monoclinic C2H6Zn (space group P2_1/c, no. 14), at 1 GPa
functional: rVV10
volume: 9 Å³/atom
expt.: C2H6Zn (P21/c) at ambient pressure: volume = 10.61 Å³/atom (150 K, diffraction)